HSE06 predicts that a film with its surfaces parallel to the (11-20) planes of NaBiS2 (~8 Å thick ({110} of the parent cubic lattice)) has a calculated VBM–CBM gap of 2.50 eV.

PBEsol predicts that a (111)-oriented Cs2SnCl6 surface [Fm-3m, cubic] (17.3 Å slab) has a calculated VBM–CBM gap of 2.38 eV. When bulk Cs2SnCl6 (Fm-3m) is measured, the optical gap is 4.89 eV (powder, diffuse reflectance).

HSE06@PBE predicts that a sheet of Ge2SSe [Pmc21] (2 layers) has a calculated VBM–CBM gap of 1.56 eV. Measurements on bulk Ge2SSe (alloy, Pnma) find a band gap of 1.28 eV (optical absorption).

PBE+D3(BJ) predicts that a (010)-oriented MgGeP2 surface [Pna21, orthorhombic] (12.2 Å slab) has a calculated VBM–CBM gap of 1.45 eV. Experiment gives bulk MgGeP2 (sphalerite, F-43m) a band gap of 2.0 eV.

PBE gives the (11-20) surface of MgCdZnO3 [P3m1] (6.3 Å film) a calculated VBM–CBM gap of 0.98 eV.

optB86b-vdW predicts that SnBiSbTe4 [R-3m] has a calculated VBM–CBM gap of 0.38 eV.

HSE06@PBE gives ZrP2S6 [P42/m, tetragonal] a calculated VBM–CBM gap of 2.68 eV.

HSE06@PBE predicts that ordered In0.5Ga0.5P0.5As0.5 [Cm, monoclinic] has a calculated VBM–CBM gap of 0.72 eV.

PBEsol+D3(BJ) predicts that a (11-20)-oriented Sr2NI surface [R-3m, rhombohedral] (7.9 Å slab) has a calculated VBM–CBM gap of 1.30 eV.

PBEsol predicts that the (010) surface of Al2GeSiO7 [Cm] (3.9 Å film) has a calculated VBM–CBM gap of 1.18 eV.

PBE predicts that a film with its surfaces parallel to the (110) planes of MnNi2 (approximately 8 Å thick, with Li on the outermost Ni sites) has a calculated VBM–CBM gap of 0.00 eV.

PBE gives a two-dimensional structure of CaPb3I8 [P-3m1, trigonal] (2-layer) a calculated VBM–CBM gap of 2.75 eV.

PBE predicts that a (001)-oriented rock-salt SrO surface [Fm-3m, cubic] (7.8 Å slab) has a calculated VBM–CBM gap of 2.32 eV. Experimentally, bulk SrO (Fm-3m) has a band gap of 5.7 eV.

PBE+D3(BJ) predicts that a two-dimensional structure of ordered InTe0.5Se0.5 [R3m, rhombohedral] (1 ML) has a calculated VBM–CBM gap of 1.14 eV.

HSE06 predicts that GaS [R-3m] has a calculated VBM–CBM gap of 2.33 eV. As measured, GaS (3-layer polytype, R-3m) has a band gap of 2.55 eV (film, room-temperature photoluminescence).

PBE gives the (001) surface of ferruccite (NaBF4) [Cmcm] (13.7 Å film) a calculated VBM–CBM gap of 7.92 eV.

HSE06 gives a (111)-oriented C surface [Fd-3m, cubic] (H-capped slab of thickness 8.2 Å) a calculated VBM–CBM gap of 3.54 eV. As measured, bulk C (diamond, Fd-3m) has a band gap of 5.47 eV (300 K).

LDA gives a (110) film of Cu (about 8 Å thick) a calculated VBM–CBM gap of 0.00 eV.

HSE06 predicts that Si3Ge2Sn [Imm2, orthorhombic] has a calculated VBM–CBM gap of 0.91 eV.

HSE06@PBE gives a (11-20)-oriented 2H-GaP surface (3.8 Å slab) a calculated VBM–CBM gap of 2.73 eV. Measurements on GaP (P63mc) find a band gap of 2.19 eV (nanostructure, film, 10 K, photoluminescence excitation).

PBE gives a (001)-oriented IrTe2 surface [C2/m, monoclinic] (9.0 Å slab) a calculated VBM–CBM gap of 0.00 eV. As measured, bulk IrTe2 (C2/m) has a band gap of 0 eV (a metal, no gap).

PBE gives a (11-20)-oriented Ag5In3 surface [P-3m1, trigonal] (7.8 Å slab) a calculated VBM–CBM gap of 0.00 eV.

HSE06@PBE gives a two-dimensional structure of ordered InSbSe1.5Te1.5 [Cm, monoclinic] (2-layer) a calculated VBM–CBM gap of 0.73 eV.

PBE0@PBE gives a (001)-oriented gamma-SnF2 surface [P41212, tetragonal] (10.2 Å slab) a calculated VBM–CBM gap of 4.63 eV.

HSE06@PBE predicts that AlBN2 [Cm] has a calculated VBM–CBM gap of 3.70 eV.

MS2 gives a (001)-oriented FeB surface [Pnma, orthorhombic] (5.9 Å slab) a calculated VBM–CBM gap of 0.00 eV. Experiment gives bulk FeB (Pnma) a band gap of 0 eV (a metal, no gap).

HSE06 predicts that CdZnGeO4 [Pmma, orthorhombic] has a calculated VBM–CBM gap of 2.16 eV.

r2SCAN gives Cs2ScInF6 [Fm-3m, cubic] a calculated VBM–CBM gap of 4.48 eV.

r2SCAN+rVV10 predicts that a sheet of As2Se3 [P21/c] (2 layers) has a calculated VBM–CBM gap of 1.32 eV. When bulk As2Se3 (P21/c) is measured, the band gap is 2.1 eV (crystalline).

GW (G₀W₀@PBE) predicts that WTeS [Cm, monoclinic] has a calculated VBM–CBM gap of 1.16 eV.

PBE+D3 gives a two-dimensional structure of BiSbTe3 [P2/m, monoclinic] (2-layer) a calculated VBM–CBM gap of 0.46 eV.

PBEsol gives the (110) surface of SnSiO4 [C2221] (10.2 Å film) a calculated VBM–CBM gap of 2.49 eV.